Ta2WMoAl12 in Pmmm by r²SCAN (remark: doubtful: it includes the strain energy of another functional's geometry) → formation enthalpy -0.30 eV/atom
ScSb3Te6 in R3m by PET-OMat-S (machine-learned potential) (remark: doubtful: it includes the strain energy of another functional's geometry) → formation enthalpy -0.37 eV/atom
BiSbSe3, two-dimensional crystal, +2% biaxial strain in its plane by SCAN → IP 5.88 eV
beta-Zr2N2S by GGA-PBEsol (remark: without LO-TO splitting) → top zone-centre optical mode 630 cm⁻¹
NbIr in Pmma, no. 51 by r²SCAN → formation enthalpy -0.57 eV/atom
α-titanium by r²SCAN → elastic tensor component C13 78.19 GPa, elastic tensor component C33 201.3 GPa, elastic tensor component C44 52.53 GPa, VRH Poisson's ratio 0.295, polycrystalline P-wave velocity 6.520 km s⁻¹, vt (polycrystal) 3.516 km s⁻¹; vs experiment: C13 = 69 GPa (hcp), C33 = 181 GPa (hcp alpha, single crystal, ultrasonic), C44 = 46.5 GPa (α (hcp), single crystal, 298 K), Poisson's ratio = 0.34 (>99% pure), longitudinal speed of sound = 6100 m/s (typical value), transverse speed of sound = 3.12 km/s
HZO in P-4m2, no. 115, +3% uniaxial strain along [110] by HSE06@PBE → calculated minimum direct energy gap 6.091 eV
Ca5Si3 in I4/mcm, no. 140 by LDA → V/N 25.5 Å³ per atom; vs experiment: volume = 27.13 Å³/atom (diffraction)
K4Cr2O5 in C2/c, no. 15 by PBE+U → unit-cell edge length a 7.138 Å, unit-cell parameter b 17.14 Å, cell length c 6.981 Å, conventional unit-cell parameter β 98.30 deg
In4P2AsSb in P-4m2, no. 115, at 6 GPa by PBE+D4 → wavenumber of the lowest-lying optical phonon at the Brillouin zone centre (negative if imaginary) 31.13 cm⁻¹
Ir2Si3 in P-3m1, no. 164 by PW91 (remark: doubtful: it includes the strain energy of another functional's geometry) → formation enthalpy -0.43 eV/atom
TiIr2NbO8 in Imm2, no. 44 by LDA → formation enthalpy -2.28 eV/atom
zinc-blende GaSb in F-43m, +3% uniaxial strain along [111] by TPSS → V/N 30.0 Å³ per atom
AgGaSeTe in P4/mmm, no. 123 by r²SCAN → formation enthalpy -0.19 eV/atom
LaScHf2O7 in Immm, C2 order with 67% unlike pairs by GGA-PBEsol (remark: doubtful: the cells may differ in a second way, such as a distortion that only some of them made, so their differences needn't come from the stated change) → theoretical density 7.920 g/cm3, average nearest-neighbor distance 2.102 Å, unit-cell edge length a 7.106 Å, unit-cell parameter b 7.302 Å, cell length c 10.55 Å
In4PAs3 in R3m, +3% biaxial strain in the (0001) plane by GFN1-xTB (tight binding) → V/N 28.5 Å³ per atom
Sr3InCoO6 in R-3c, no. 167 by PBE+U → magnetic moment per atom 0.00 μB/atom
Mo2Co in Fm-3m, no. 225, at 8 GPa by rev-vdW-DF2 → calculated energy gap 0.00 eV
lanthanum yttrium oxide in P3m1, no. 156, at 2.5 GPa by revPBE → calculated energy gap 4.18 eV
Pd6GeSi5 in P4mm by GGA-PBE → calculated energy gap 0.00 eV
CuCoOSe in R3m, no. 160 by vdW-DF-C09 → V/N 13.9 Å³ per atom
TiSiC2 in P3m1, no. 156 by PET-OMat-S (machine-learned potential) → wavenumber of the lowest-lying optical phonon at the Brillouin zone centre (negative if imaginary) 43.02 cm⁻¹
TaV2MoO6 in R3, no. 146, +1% uniaxial strain along [0001], other dimensions held by CHGNet 0.3.0 (machine-learned potential) (remark: doubtful: it relaxed to a cell whose proportions differ from the given one's by over 8%) → E_strain 0.449 meV/atom, uniaxial tensile stress (negative in compression) 1.224 GPa
HfO2 in Pca21, +1.5% biaxial strain in the (001) plane by GGA-PBE → V/N 11.5 Å³ per atom; vs experiment: unstrained HfO2 (P21/c): volume = 11.53 Å³/atom (diffraction)
Mg3PdCu8 in P-4m2, no. 115, +6.75% shear strain between [100] and [001] by MACE-MPA-0 (machine-learned potential) → E_strain 10.26 meV/atom, shear stress τ 3.437 GPa
Au2PdInSn4 in P2/m, no. 10, -0.75% biaxial strain in the (001) plane by r²SCAN → near-Fermi-level density of states (DOS, window half-width ≈ 0.2 eV) 0.398 states/eV per atom, E_strain 0.539 meV/atom, average in-plane stress (tensile positive) -0.550 GPa
CSi9 in R3m, no. 160 by RPBE → near-Fermi-level density of states (DOS, window half-width ≈ 0.2 eV) 0.038 states/eV per atom
IrPtO4 in P-3m1 by PBE+D3(BJ) (remark: without LO-TO splitting) → top zone-centre optical mode 571 cm⁻¹
MnBi2Se2Te2, sheet by vdW-DF2 → magnetic moment per atom 0.71 μB/atom
TaSnTe4, two-dimensional crystal, +1% biaxial strain in its plane by GGA-PBE (remark: doubtful) → near-Fermi-level density of states (DOS, window half-width ≈ 0.2 eV) 0.293 states/eV per atom
GeBiSbTe4, sheet, +2% uniaxial strain in its plane, at right angles to a shortest lattice vector, other dimensions held by GGA-PBEsol (remark: doubtful) → EA 5.13 eV
FeNiGe2O6 in R-3, no. 148 by MACE-MPA-0 (machine-learned potential) (remark: not the ground state; without LO-TO splitting) → top zone-centre optical mode 611 cm⁻¹